Simulation summary

formula & space group & case & experiment & method & remark & formation energy [eV/atom] \\
\hline
η-Hf3N2 & - & - & - & SevenNet-l3i5 (machine-learned potential) & - & -1.51 \\
monoclinic TiHfO4 & No. 14 & - & TiHfO4 (orthorhombic alpha-PbO2 type, disordered, Pbcn): formation enthalpy = -2034 kJ/mol, or -3.513 eV/atom (powder, 298 K, oxide-melt solution calorimetry with tabulated oxide enthalpies) & DFT (LDA) & - & -3.68 \\
tetragonal NiMnFe & No. 107 & - & - & PET-OMat-S (machine-learned potential) & not the ground state & 0.02 \\
monoclinic Ti3HfSi2Ge2 & No. 6 & - & - & DFT-PBE & - & -0.68 \\
monoclinic SnHfCl8 & No. 3 & - & - & DFT-PBE & doubtful: it includes the strain energy of another functional's geometry & -1.39 \\
trigonal Hg6S5Se & No. 156 & - & - & DFT-PBE & doubtful & -0.19 \\
tetragonal Cs2SiBrI5 & No. 107 & - & - & DFT-PBEsol & - & -1.11 \\
hexagonal SiP2O7 & No. 176 & - & - & DFT-PBE & - & -2.31 \\
trigonal NbVCN & No. 156 & - & - & DFT-r2SCAN & - & -0.87 \\
monoclinic W2Zn3Mg3N8 & No. 6 & - & - & SevenNet-l3i5 (machine-learned potential) & - & -0.60 \\
CoVSe4 & Cmmm & - & - & DFT-PBE & doubtful: it includes the strain energy of another functional's geometry & -0.27 \\
trigonal MoSiC2 & No. 156 & - & - & DFT-PBE & - & 0.18 \\
LuCuSn & P63mc & - & - & DFT-PBEsol & - & -0.62 \\
trigonal MoNbN2 & No. 164 & - & - & AM05 & - & -1.03 \\
β-Ge3N4 & P63/m & - & Ge3N4 (phase not stated): formation enthalpy = -68.2 kJ/mol (298 K) & DFT-r2SCAN & - & -0.16 \\
Mg2CaBr6 & - & 2D form & - & SevenNet-0 (machine-learned potential) & - & -1.81 \\